We ran SCAN on B2 PdMn (space group Pm-3m) (remark: doubtful) and found that its density of states within about 0.4 eV of the Fermi level is 0.471 states/eV per atom.
When AlB$_{2}$N$_{3}$ (space group Cmc2$_{1}$) (sheared by +3.6% between the [010] and [001] axes) is calculated with HSE06+D3(BJ), the computed band gap is 5.5 eV.
When AgNbO$_{3}$ (space group R3c) is calculated with LDA+U, the mean electron mass is 1.01 electron masses.
As measured, AlSb (F-43m) has a bulk modulus of 58.2 GPa. When AlSb (space group F-43m) is calculated with DFT (r2SCAN), the bulk modulus is 56 GPa.
We ran DFT-PBE on RuCoPtSi$_{6}$ (space group Imm2) ((100) biaxial strain, ε = +0.75%) and found that its computed band gap is 0.0 eV.
We ran DFT-PBE on PtNi$_{3}$Si$_{4}$ (space group R3) and found that its density of states within about 0.2 eV of the Fermi level is 0.383 states/eV per atom.
When unstrained Mo3Ga (Pm-3n) is measured, the volume is 15.06 Å³/atom (65 K, diffraction). When A15 Mo$_{3}$Ga (space group Pm$\bar{3}$n) ((110) biaxial strain, ε = +1.2%) is calculated with DFT-PBEsol, the volume is 15 Å³ per atom.
When GaAlO$_{3}$ (space group R32) ((0001) biaxial strain, ε = +1%) is calculated with DFT-PBEsol, the strain normal to the (0001) plane is -0.629 %.
When CdHgBeTe3 (space group P3m1) (+0.75% uniaxial strain along [1-100]) is calculated with RPBE, the mean electron mass is 0.07 electron masses.
Experimentally, SrZrO3 (Pm-3m) has a density of 5.48 g/cm³ (cubic perovskite, pycnometry) and a = 4.154 Å (cubic perovskite). When cubic SrZrO$_{3}$ (space group Pm$\bar{3}$m) is calculated with DFT-PBEsol, the density is 5.347 g/cm³, the mean distance to the nearest neighbour is 2.236 Å, the lattice constant a is 4.130 Å and the mean distance from the Sr site to its 12 nearest neighbours is 2.920 Å.
Experiment gives unstrained Co9S8 (Fm-3m) a band gap of 0 eV (metallic, no gap). We ran DFT (LDA) on cobalt pentlandite (Co$_{9}$S$_{8}$) ((001) biaxial strain, ε = +2%) and found that its computed band gap is 0.0 eV.
When FeNiB$_{2}$ (space group P2$_{1}$/m) (uniaxial [100] strain of -0.75%) is calculated with DFT (r2SCAN), the density of states within about 0.2 eV of the Fermi level is 0.332 states/eV per atom.
We ran WC on NiPd5Ge2Si (space group Pm) and found that its density of states within about 0.2 eV of the Fermi level is 0.246 states/eV per atom.
Measurements on unstrained GeS0.5Se0.5 (alloy, Pnma) find a smallest direct gap of 1.38 eV (polarised absorption and photoreflectance). When ordered GeS$_{0.5}$Se$_{0.5}$ (space group P2$_{1}$/m) (sheared by +4.5% between the [100] and [010] axes) is calculated with DFT (LDA), the computed smallest direct gap is 0.900 eV.
We ran DFT (r2SCAN) on Au$_{3}$Cu$_{5}$Sb$_{8}$ (space group P$\bar{3}$m1) ((0001) biaxial strain, ε = +2%) and found that its density of states within about 0.4 eV of the Fermi level is 0.421 states/eV per atom, its energy relative to the unstrained cell is 7.075 meV/atom and its mean in-plane stress, positive in tension is 2.811 GPa.
We ran PET-OMat-S (machine-learned potential) on MgCd$_{2}$SSe$_{2}$ (space group P$\bar{3}$m1) and found that its volume is 22 Å³ per atom.
When VMoCo$_{2}$Si$_{2}$ (space group P$\bar{4}$m2) is calculated with SevenNet-l3i5 (machine-learned potential), the volume is 14 Å³ per atom.
When ordered WS$_{1.5}$Se$_{0.5}$ (space group P$\bar{3}$m1) is calculated with PBE+D3(BJ), the energy of formation is -0.8 eV per atom.
We ran DFT (r2SCAN) on HfTaCN (space group P4/mmm) and found that its density of states within about 0.2 eV of the Fermi level is 0.317 states/eV per atom and its mean Fermi velocity is 9.113 10⁵ m/s.
We ran DFT-PBE on Co2HfSi2 (space group I4/mmm) (remark: doubtful: it includes the strain energy of another functional's geometry) and found that its energy of formation is -0.7 eV per atom.
In the lab, Fe3Si (Fm-3m) shows a shear modulus of 88 GPa (experimental value quoted from Rausch and Kayser) and a Young's modulus of 203.07 GPa. When Fe3Si (space group Pm-3n) is calculated with SevenNet-l3i5 (machine-learned potential), the shear modulus (Hill average) is 67.02 GPa, the Young's modulus (Hill average) is 179.1 GPa, the elastic constant C11 is 363.4 GPa, the elastic constant C12 is 91.53 GPa, the elastic constant C44 is 39.95 GPa and the Poisson's ratio (Hill average) is 0.336.
We ran PBEsol+D3(BJ) on a freestanding sheet of ordered GaTe$_{0.25}$Se$_{0.25}$S$_{0.5}$ (remark: doubtful) and found that its mean electron mass is 0.43 electron masses.
When a freestanding sheet of ordered Ti$_{0.5}$Zr$_{0.5}$SeTe is calculated with DFT-PBE (remark: doubtful), the work function is 5.0 eV.
When AuInO$_{2}$ (space group R$\bar{3}$m) (uniaxial [11$\bar{2}$0] strain of -1%) is calculated with DFT (r2SCAN), the energy relative to the unstrained cell is 0.648 meV/atom and the uniaxial stress, positive in tension is -1.389 GPa.
When TiMo$_{3}$ (space group R$\bar{3}$m) is calculated with DFT-PBEsol, the lattice constant a is 8.763 Å, the lattice constant c is 2.757 Å, the density is 9.123 g/cm³ and the mean distance to the nearest neighbour is 2.691 Å.
We ran DFT-PBEsol on α-Sn$_{2}$P$_{2}$O$_{7}$ (space group P2$_{1}$/c) (+3% (001) biaxial strain, out-of-plane dimension fixed) and found that its computed smallest direct gap is 3.449 eV.
We ran rVV10 on Ga$_{2}$NCl (space group P3m1) and found that its volume is 20 Å³ per atom.
When KMgP (space group P4/nmm) (-3% biaxial strain in the (110) plane) is calculated with HSE06@PBE, the computed smallest direct gap is 2.897 eV.
When BaSrHfRuO$_{6}$ (space group F$\bar{4}$3m) is calculated with r2SCAN+rVV10, the net moment is 0.2 μB per atom.
When HfTa$_{3}$ (space group Cmmm) (uniaxial [001] strain of -3%) is calculated with CHGNet 0.3.0 (machine-learned potential), the volume is 19 Å³ per atom.
We ran DFT (r2SCAN) on Na$_{2}$HgI$_{4}$ (space group I$\bar{4}$) and found that its volume is 44 Å³ per atom.
We ran DFT-PBE on AuAgTl$_{6}$ (space group R$\bar{3}$m) and found that its lattice constant a is 5.482 Å, its lattice constant c is 25.93 Å, its density is 11.30 g/cm³ and its mean distance to the nearest neighbour is 3.156 Å.